We ran r2SCAN meta-GGA on γ′-Ni3Al (Pm-3m) and found that its volume is 11.0 Å^3/atom. When rhombohedral Ti₂FeRh₂Sn₂ (R3m) is calculated with r2SCAN meta-GGA, the volume is 16.8 Å^3/atom. When tetragonal Ni₄Si₃ (I4/mmm) is calculated with r2SCAN meta-GGA, the volume is 10.8 Å^3/atom. We ran r2SCAN meta-GGA on LaTa2NbN6 (P21/c) and found that its volume is 13.1 Å^3/atom. When triclinic FePdSnGeS₄ (P1̄) (treated as non-magnetic) is calculated with r²SCAN+rVV10, the volume is 18.6 Å^3/atom. We ran r²SCAN+U on monoclinic CuCo₃O₄ (C2/m) and found that its volume is 11.6 Å^3/atom. We ran r²SCAN+rVV10 on orthorhombic SrBiNbO₅ (Pnma) and found that its volume is 13.8 Å^3/atom. We ran r²SCAN+rVV10 on trigonal Sr₂PtI₂ (P3̄m1) and found that its volume is 37.4 Å^3/atom. We ran r²SCAN+rVV10 on hexagonal NaSrSb (P6̄2m) and found that its volume is 31.4 Å^3/atom. We ran r²SCAN+rVV10 on orthorhombic Fe₂PdS₄ (Cmmm) and found that its volume is 17.4 Å^3/atom. When hexagonal TiIrP (P6₃mc) is calculated with r2SCAN meta-GGA, the volume is 14.7 Å^3/atom. When KTiCd5 (P-1) is calculated with r2SCAN meta-GGA, the volume is 26.6 Å^3/atom. As measured, MnMoO4 (C2/m) has a volume of 14.23 Å³/atom (diffraction). We ran r²SCAN+U on tetragonal MnMoO₄ (I4₁md) and found that its volume is 10.8 Å^3/atom. We ran r²SCAN+rVV10 on rhombohedral GaSb (R3̄m) and found that its volume is 28.5 Å^3/atom. We ran r2SCAN meta-GGA on monoclinic Cu₂PdGeO₅ (P2/m) and found that its volume is 10.6 Å^3/atom. We ran r²SCAN+rVV10 on triclinic Cu₅AlO₃S (P1) and found that its volume is 11.5 Å^3/atom. We ran HSEsol on monoclinic K₂NaSbCl₆ (P2₁/c) and found that its volume is 28.0 Å^3/atom. In experiments on V3O5 (C2/c), the volume is 10.17 Å³/atom (diffraction). We ran r²SCAN+U on monoclinic V₃O₅ (Cc) and found that its volume is 10.3 Å^3/atom. We ran r²SCAN+rVV10 on Cs2FeVS4 (F222) and found that its volume is 31.1 Å^3/atom. Experimentally, BiOF (P4/nmm) has a volume of 14.66 Å³/atom (diffraction). When BiOF (R3) is calculated with r2SCAN meta-GGA, the volume is 22.0 Å^3/atom. We ran r2SCAN meta-GGA on triclinic La₂PtO₅ (P1̄) and found that its volume is 15.2 Å^3/atom. We ran r2SCAN meta-GGA on TaVO3F4 (Cc) and found that its volume is 15.3 Å^3/atom. We ran r²SCAN+U on rhombohedral FeSc₃O₆ (R3̄) and found that its volume is 11.5 Å^3/atom. We ran r2SCAN meta-GGA on W3O5 (C2/m) and found that its volume is 13.1 Å^3/atom. When cubic ScTa₃N₆ (Ia3̄) is calculated with r2SCAN meta-GGA, the volume is 11.7 Å^3/atom. We ran r2SCAN meta-GGA on SrGa2Sn3 (Pnma) and found that its volume is 27.8 Å^3/atom. We ran HSE06 hybrid DFT on tetragonal BaSrTc₂O₆ (P4/mmm) and found that its volume is 12.7 Å^3/atom. We ran r²SCAN+U on Li4Ni3Pd3Nb2O16 (P1) and found that its volume is 10.5 Å^3/atom. When monoclinic NiSe₄ (P2₁/c) is calculated with r²SCAN+rVV10, the volume is 20.4 Å^3/atom. When orthorhombic CeY₂H₆ (Immm) is calculated with r2SCAN meta-GGA, the volume is 12.5 Å^3/atom. When monoclinic La₂In₃N₅ (Cm) is calculated with r2SCAN meta-GGA, the volume is 17.4 Å^3/atom. We ran r2SCAN meta-GGA on orthorhombic CrGe₄ (Cmmm) and found that its volume is 17.3 Å^3/atom.